DFT results

At the r²SCAN level, Li3MnFe4O8 (P1) shows a volume of 11 Å³ per atom. At the r²SCAN+rVV10 level, trigonal Cu₃I₆Sn (P312) shows a volume of 31 Å³ per atom. According to r²SCAN+rVV10, tetragonal Cs₂HgO₄Sn (I4̄) has a volume of 21 Å³ per atom. According to r²SCAN, tetragonal AsFeMnO₆ (P4̄2₁m) has a volume of 10 Å³ per atom. At the r²SCAN+rVV10 level, orthorhombic CaO₆Ru₂ (Imm2) shows a volume of 12 Å³ per atom. At the r²SCAN+rVV10 level, tetragonal LiO₂Sc (I4₁/amd) shows a volume of 10 Å³ per atom. At the r²SCAN+rVV10 level, ZnBe2Mn2S5 (P3m1) shows a volume of 18 Å³ per atom. At the r²SCAN level, orthorhombic B₄Fe₂Mn (Immm) shows a volume of 8 Å³ per atom. At the r²SCAN+rVV10 level, monoclinic CaK₂S₅Sc₂ (P2₁/m) shows a volume of 23 Å³ per atom. According to r²SCAN+rVV10, rhombohedral BrIN₂Sr₄ (R3̄m) has a volume of 25 Å³ per atom. At the PBE level, CrVO4-type InPO4 (Cmcm) shows a volume of 13 Å³ per atom. In the lab, it shows a volume of 11.75 Å³/atom (diffraction). According to rev-vdW-DF2, tetragonal RhTe₂Zr₃ (P4mm) has a volume of 23 Å³ per atom. At the PBE level, rhombohedral CI₃Na₃O₂ (R3̄c) shows a volume of 37 Å³ per atom. At the r²SCAN level, Mn6SiBC2 (Amm2) shows a volume of 10 Å³ per atom. At the r²SCAN level, OsSeS (Pca21) shows a volume of 16 Å³ per atom. At the r²SCAN level, orthorhombic F₄Pu (Fmm2) shows a volume of 13 Å³ per atom.